First-principles data

Ga2MnO4 (Fd-3m) by r2SCAN+U => mean atomic volume 10.8 Å³/atom
Pd3Se2 (R32) by r²SCAN => mean atomic volume 18.9 Å³/atom
CaV0.5Rh0.5O3 (Pnma), random solid solution by r2SCAN+U => mean atomic volume 11.0 Å³/atom
alpha-V2Cu3O8 (P-1) by r²SCAN => mean atomic volume 11.9 Å³/atom [lab value: volume 11.98 Å³/atom (diffraction)]
Zr5Si0.75Ir2.25 (P63/mcm), random alloy by r²SCAN => mean atomic volume 19.5 Å³/atom
Ti7HfBa8O24 (I4mm) by r²SCAN => mean atomic volume 13.1 Å³/atom
BPAs (As fraction 0.108) (F-43m), random solid solution by r²SCAN => mean atomic volume 11.9 Å³/atom
GeSnS (Ge fraction 0.75) (Pnma), random solid solution by r2SCAN+rVV10 => mean atomic volume 22.0 Å³/atom
Mo3Si0.75Ga0.25 (Pm-3n), random solid solution by r²SCAN => mean atomic volume 14.7 Å³/atom
Al3.467Y0.533C3 (R-3m), random solid solution by r²SCAN (remark: The cell didn't keep the structure that is given, since its atoms moved up to 1.5 Å from their sites, so its values are those of a distorted form) => mean atomic volume 12.7 Å³/atom
Ge1.889Si1.111N4 (P63/m), random alloy by r²SCAN => mean atomic volume 11.6 Å³/atom
BaMgF4 (Cmc21) by r²SCAN => mean atomic volume 14.5 Å³/atom [lab value: volume 14.50 Å³/atom (200 K, diffraction)]
CuGa0.233Rh0.767O2 (R-3m), random solid solution by r²SCAN => mean atomic volume 11.5 Å³/atom
Ru2Y2O7 pyrochlore by r²SCAN => mean atomic volume 11.9 Å³/atom
LaIn0.25Sc0.75O3 (Pnma), random alloy by r²SCAN => mean atomic volume 13.5 Å³/atom
Fe1.25In0.75O3 (R-3c), random alloy by r2SCAN+U => mean atomic volume 11.1 Å³/atom
Ti0.633Zr0.367S3 (P21/m), random solid solution by r2SCAN+rVV10 => mean atomic volume 19.5 Å³/atom
Pt2Al2.25In0.75 (P-3m1), random solid solution by r²SCAN => mean atomic volume 17.0 Å³/atom
Ag0.625Cu0.375InSe2 (I-42d), random solid solution by r2SCAN+rVV10 => mean atomic volume 26.2 Å³/atom
CuIn0.9Al0.1Te2 (I-42d), random alloy by r2SCAN+rVV10 => mean atomic volume 29.5 Å³/atom
YAg3P2S8 (C2/c) by r²SCAN => mean atomic volume 22.3 Å³/atom
Sc5Si0.75Ga2.25 (P63/mcm), random solid solution by r²SCAN => mean atomic volume 20.6 Å³/atom
Mo0.65Hf0.35Se2 (R3m), random solid solution by r2SCAN+rVV10 => mean atomic volume 22.0 Å³/atom
BaY2Si2O7F2 (P-1) by r²SCAN => mean atomic volume 13.4 Å³/atom [lab value: volume 13.37 Å³/atom (293 K, diffraction)]